Simulation summary

Compound & Space group & Case & Theory & Remark & Result & lab value \\
\hline
tetragonal ordered SrSe$_{0.5}$Te$_{0.5}$ & #123 & - & DFT (PBEsol) & - & static relative permittivity 13.2 & - \\
tetragonal Ba1 Pt1 Sn1 Zn2 & #107 & - & BLYP & - & formation energy per atom -0.59 eV per atom & - \\
trigonal Co1 Ni1 P4 W2 & #164 & - & r2SCAN meta-GGA & - & computed bandgap 0.00 eV & - \\
rhombohedral Al3 Ti2 Zn1 & #166 & - & HSE06 hybrid DFT & - & elastic tensor component C$_{44}$ 103.0 GPa; Hill-averaged Poisson ratio 0.169; v$_{L}$ (polycrystal) 7.722 km/s; transverse acoustic velocity v$_{T}$ in polycrystalline form 4.875 km/s; Debye temperature from elastic constants 640.7 K & - \\
trigonal C1 Ge5 & #156 & - & rMGGAC & - & electronic density of states near the Fermi level (within about 0.2 eV) 0.067 states/eV per atom & - \\
Cs2Mg2AsSb & P4mm & - & PET-MAD-S 1.6 (machine-learned potential) & - & lowest ω$_{opt}$(Γ) (< 0 if imaginary) 54.13 cm^-1 & - \\
tetragonal Co1 Ge2 Ru1 Sr1 & #119 & - & MACE-MPA-0 (machine-learned potential) & - & bulk modulus B$_{0}$ 77 GPa & - \\
tetragonal Ga2 La3 & #139 & -3% biaxial strain in the (001) plane & HSEsol & doubtful: it relaxed to a cell whose proportions differ from the given one's by over 8% & computed bandgap 0.00 eV & - \\
ZrVSn & P4/nmm & - & PET-OMAD-S (machine-learned potential) & - & elastic tensor component C$_{11}$ 109.3 GPa; elastic tensor component C$_{12}$ 168.9 GPa; elastic tensor component C$_{13}$ 98.64 GPa; elastic tensor component C$_{33}$ 205.4 GPa; elastic tensor component C$_{44}$ 54.71 GPa & - \\
tetragonal Ba1 Cs1 Sb1 & #129 & - & r2SCAN meta-GGA & - & mass density 4.066 g/cm^3; average nearest-neighbour interatomic distance 3.595 Å; unit-cell parameter a 5.981 Å; length of lattice vector c 8.951 Å; ⟨d$_{NN}$⟩ (Ba site, 4-fold coordination) 3.490 Å & - \\
Sc2CuGa3 & Pmm2 & - & AM05 & - & electronic density of states near the Fermi level (within about 0.4 eV) 0.541 states/eV per atom & - \\
Si2CGe & Pmn21 & -1.2% uniaxial strain along [010] & r2SCAN meta-GGA & - & electronic density of states near the Fermi level (within about 0.2 eV) 0.160 states/eV per atom; E$_{strained}$ − E$_{unstrained}$ 1.421 meV/atom; σ (uniaxial, tension positive) -2.088 GPa & - \\
tetragonal SiS2 & I-42d & - & r2SCAN meta-GGA & - & unit-cell parameter a 5.545 Å; length of lattice vector c 8.696 Å; mass density 2.291 g/cm^3; average nearest-neighbour interatomic distance 2.136 Å; average distance from S to its 2 nearest neighbors 2.136 Å & a = 5.42, c = 8.718 Å (diffraction); SiS2 (orthorhombic, Ibam): density = 2.02 g/cm³ \\
monoclinic Al1 O7 Si2 Y1 & #5 & - & PBE0 & - & computed E$_{g}$^dir 7.512 eV & - \\
zinc-blende CoN & - & -4.5% uniaxial strain along [110] & rSCAN & - & computed bandgap 0.00 eV & - \\
rhombohedral Cl1 S1 Sr1 Tl1 & #160 & - & DFT (PBEsol) & - & hole eff. mass (directional harmonic avg.) 0.747 m0; modulus of rigidity (Hill average) 10.81 GPa; polycrystalline Young's modulus (Hill) 27.73 GPa; elastic tensor component C$_{11}$ 47.69 GPa; elastic tensor component C$_{12}$ 15.09 GPa & - \\